* FeCuGa₂ [P4/mmm], +2.4% uniaxial strain along [001]: r2SCAN (remark: doubtful: it relaxed to a cell whose proportions differ from the given one's by over 8%) volume 13.2 Å³ per atom
* C₇H₅BrO₂ [P2₁]: rVV10 volume 10.8 Å³ per atom
* ZrMoWO8 [Cm], +0.75% uniaxial strain along [010]: PBEsol volume 16.6 Å³ per atom
* LaScRh₂Te₂ [P4̄m2]: SCAN+rVV10 volume 22.7 Å³ per atom
* CIN [R3m]: LDA volume 22.6 Å³ per atom
* Sc₅PdAl₄ [P4/mmm]: PBEsol volume 18.5 Å³ per atom
* PtSn4 [Ccce], -0.5% uniaxial strain along [100]: r2SCAN volume 23.9 Å³ per atom; vs experiment: unstrained PtSn4 (Ccce): volume 23.39 Å³/atom (diffraction)
* Cu₆SnO₈ [Fm3̄m], at 1.5 GPa: PBEsol volume 12.6 Å³ per atom
* Zr₂Ir₂GaAl [P6̄m2]: r2SCAN volume 17.1 Å³ per atom
* FeCo₅Ga₂ [I4/mmm]: r2SCAN volume 11.7 Å³ per atom
* C16H4Br4N4 [P-1], +3.6% biaxial strain in the (100) plane: r2SCAN+D3(BJ) volume 14.1 Å³ per atom
* VRu₅ZrN₇ [R3m]: r2SCAN volume 10.3 Å³ per atom
* La₂InO₂ [I4/mmm], +1.6% biaxial strain in the (001) plane: HSEsol volume 24.2 Å³ per atom
* Rh₃PtCu₄ [P2/m]: PBEsol volume 12.8 Å³ per atom
* BaPdZn₃ [Pm3̄m], at 6 GPa: LDA volume 20.1 Å³ per atom
* ordered Hf₀.₇₅Zr₀.₂₅O₂ [P4̄m2]: PBEsol volume 10.9 Å³ per atom